Computed values

MgCd2ZnO4 [P2/m], neutral vacant oxygen site (Va_O) (next to 3 Cd, 1 Mg and 2 Zn), vs. pure elements, 32 atoms/cell; HSE; formation energy: 3.26 eV
CmPd3 [Pm-3m], (111) surface, 4.7 Å film; HSE (remark: not the ground state; doubtful); work function: 3.81 eV
TiTaV2O6 [R3], neutral V-on-Ti antisite, 40-atom cell, from the pure elements; r²SCAN; formation energy: 1.22 eV
Ca2Rh4NiB4 [Fmmm], copper-on-rhodium substitution (Cu_Rh) (site 1 of 2), 1/12 substitution; SOGGA; density of states within about 0.4 eV of the Fermi level: 0.227 states/eV per atom
Au2Ag3 [C2/m]; r²SCAN; lattice constant a: 9.110 Å; lattice constant b: 4.130 Å; lattice constant c: 6.441 Å; density: 13.71 g/cm³; mean distance to the nearest neighbour: 2.892 Å; β of the conventional cell: 134.2 °
ZrNi2Cu [I4/mmm]; r2SCAN+rVV10; formation energy: -0.30 eV/atom
SnZrO3 [R-3], free-standing 2D crystal, 3-layer; r²SCAN; ionization potential: 5.13 eV
SrAu2ZnSn [I-4m2], aluminum-on-zinc substitution (Al_Zn), 1/5 substitution; GGA-PBEsol; density of states within about 0.4 eV of the Fermi level: 0.449 states/eV per atom
Sr2PAt [R-3m]; BEEF-vdW; volume: 37.1 Å³/atom
L12 TaRh3; WC; density of states within about 0.4 eV of the Fermi level: 0.597 states/eV per atom
magnesium orthovanadate [Cmce], titanium-on-magnesium substitution (Ti_Mg) (site 2 of 2), 1/6 substitution; r²SCAN; substitution energy: 0.08 eV
Sr2Sn3O8 [C2/m]; r²SCAN; onset of strong absorption (10 per μm): 4.511 eV; reflectance at 589 nm: 9.623 %; refractive index at 589 nm: 1.899; extinction coefficient at 589 nm: 0.000; refractive index at 193 nm: 2.109; extinction coefficient at 193 nm: 0.381
Cs2InF5 [P4/mmm], strontium-on-cesium substitution (Sr_Cs), 1/8 substitution; HSE; substitution energy: 0.39 eV
Li2TlICl2 [I-42m]; GGA-PBEsol; formation energy: -1.42 eV/atom
CoNi3Al4 [Pmmm], zinc-on-aluminum substitution (Zn_Al) (next to 4 Co and 4 Ni), 1/16 substitution; r²SCAN; density of states within about 0.4 eV of the Fermi level: 0.489 states/eV per atom
mullite-type Bi2Al4O9, silver-on-aluminum substitution (Ag_Al) (4-fold site), 1/8 substitution; DD-r2SCANH; calculated widest gap near the Fermi level: 2.627 eV; calculated gap between filled and empty levels: 2.183 eV
Ti4AuIn3 [P4/mmm]; HISS; calculated band gap: 0.00 eV
zinc(II) selenide(1 0 0) [Pmmn], film thickness 8.0 Å; HSE03; ionization potential: 6.36 eV [experiment: ZnSe (phase not stated): ionisation energy 6.82 eV (photothreshold)]
Ca4Sn2N [I4_1/amd]; r²SCAN; lattice constant a: 4.873 Å; lattice constant c: 28.96 Å; density: 3.978 g/cm³; mean distance to the nearest neighbour: 2.665 Å; shortest distance between two atoms: 2.371 Å
V2CoGa [P4/mmm], Ru substituting for Co, 1 in 8; GGA-PBEsol; density of states within about 0.4 eV of the Fermi level: 1.055 states/eV per atom; spin polarisation near the Fermi level: 0.66 %; net spin moment of the cell: 1.498 μB; largest spin moment on one atom: 0.468 μB
YbPb [P4/mmm]; GGA-PBEsol; volume: 27.4 Å³/atom [experiment: volume 28.72 Å³/atom (diffraction)]
In3Ti2SnO6 [C2/m]; LDA (remark: doubtful: it includes the strain energy of another functional's geometry); formation energy: -1.69 eV/atom
Sn6B3O9Br2Cl [R3]; r²SCAN; electron effective mass: 0.88 m_e
ZrAuAl2(1 0 0) [Cmcm], film thickness 10.2 Å; AM05; density of states within about 0.2 eV of the Fermi level: 0.659 states/eV per atom
GeSi4C4Sn [Cm], neutral C-on-Si antisite (4-fold site), 30-atom cell; r2SCAN+D3(BJ) (remark: doubtful: the cells may differ in a second way, such as a distortion that only some of them made, so their differences needn't come from the stated change); density of states within about 0.4 eV of the Fermi level: 0.087 states/eV per atom
Mg11YCu [C2/m]; r2SCAN+D3(BJ)-ATM; formation energy: -0.04 eV/atom
ZnCd3STe3 [R3m]; GGA-PBEsol; calculated band gap: 0.58 eV
Y4PdAg2Ga [R-3m]; optB88-vdW; density of states within about 0.2 eV of the Fermi level: 0.706 states/eV per atom
In8PAs6Sb [Fmm2], aluminum-on-indium substitution (Al_In) (next to 2 As, 1 P and 1 Sb), 1/16 substitution; r²SCAN; lattice constant a: 8.652 Å; lattice constant b: 17.28 Å; lattice constant c: 12.20 Å; mean distance from the doped site to its 4 nearest neighbours: 2.513 Å; change in volume per atom: -1.352 %
Ba2InSbSe5 [P2_1]; HSE03; calculated widest gap near the Fermi level: 1.310 eV; calculated gap between filled and empty levels: 1.310 eV [experiment: Ba2InSbSe5 (Cmc21): optical gap 1.92 eV (at an unstated temperature)]
Pd5In2Ge(1 0 0) [Pbam], film thickness 5.6 Å; HSE; calculated band gap: 0.00 eV
pyrite-type lead(IV) oxide(0 0 1), film thickness 10.8 Å; HSE; ionization potential: 8.65 eV